Calculated properties

crystal & symmetry & case & experimental value & functional & remark & computed band gap E_g [eV] \\
\hline
Ga & Cmcm & at 6 gigapascals & Ga (phase not stated) at ambient pressure: band gap = 0 eV (a metal, no gap) & DFT-HSE06 & - & 0.0 \\
Cs3Li3Bi2 & R-3m & - & - & evGW@r2SCAN & - & 1.8 \\
In2S2Se & I41md & - & - & DD-r2SCANH & - & 3.4 \\
Pd2CuSn2 & C2/m & - & - & HSE12s & - & 0.0 \\
Cd5HgZn2Te8 & P3m1 & - & - & AM05 & - & 0.3 \\
NaLa2CsTe4 & P2/m & at the lattice parameters of NaLa2TlTe4 & - & DFT-PBEsol & - & 1.3 \\
Bi2Te3 & I41md & - & Bi2Te3 (rhombohedral tetradymite, R-3m): band gap = 0.15 eV (spectroscopy) & DFT (LDA) & - & 0.0 \\
V6C3N & R3 & - & - & PBEsol+DMFT & - & 0.0 \\
MgCd2Be2Te5 & I-4m2 & +3.38% [001]/[110] shear strain & - & DFT (LDA) & - & 1.4 \\
RbYS2 & R-3m & - & RbYS2 (R-3m): band gap = 4.04 eV (doped, band edge in photoluminescence excitation) & DFT-HSE06 & - & 3.2 \\
PbS2 & Pnnm & - & - & DFT (LDA) & - & 0.3 \\
CdI2-type SnSe2 & - & +0.75% [1-100] uniaxial strain & SnSe2 (P-3m1): band gap = 1.0 eV (n-type) & GW (G0W0@HSE06) & - & 1.4 \\
TiSi2C3 & P3m1 & -1% [0001] uniaxial strain & - & GW (G0W0@r2SCAN) & - & 1.9 \\
Zr3V3C5N & P4/mmm & - & - & r2SCAN+D3(BJ) & - & 0.0 \\
Sr2CrNbO6 & C2/m & - & Sr2CrNbO6 (Fm-3m): band gap = 2.36 eV (diffuse reflectance) & WC & not the ground state & 0.7 \\
BaNi3Li2 & P6/mmm & - & - & TM & - & 0.0 \\
Sc2SbBi & P63/mmc & +0.5% biaxial strain in the (0001) plane & - & DFT-HSE06 & - & 0.0 \\
GaAl3N4 & R-3m & under uniaxial strain of +1.5% in the [1-100] direction, other dimensions fixed & Al0.75Ga0.25N (alloy, wurtzite, P63mc): band gap = 5.25 eV (film, 300 K, deep-UV photoluminescence) & DFT-r2SCAN & - & 3.7 \\
ZrSiS & P4/nmm & - & band gap = 0 eV (tetragonal layered, metallic, no gap) & DFT-HSE06 & - & 0.0 \\
Mg2SiO4 & P-3m1 & under biaxial strain of +1% in the (0001) plane & unstrained Mg2SiO4 (forsterite, Pnma): band gap = 8.7 eV (300 K, normal-incidence specular reflectance) & GW (G0W0@r2SCAN) & - & 7.7 \\
PbTiO3 & P21/m & - & - & DFT-PBEsol & - & 3.0 \\
PtPdSe4 & P21/c & under biaxial strain of +1.5% in the (001) plane & - & M06-2X & - & 3.3 \\
Hf4PdPt3Ge4 & P-43m & at the lattice parameters of Ti4PdPt3Ge4 & - & DD-r2SCANH & - & 1.4 \\
Ag3BiTe4 & I4/mmm & at the lattice parameters of In3BiTe4 & - & DFT-PBEsol & - & 0.0 \\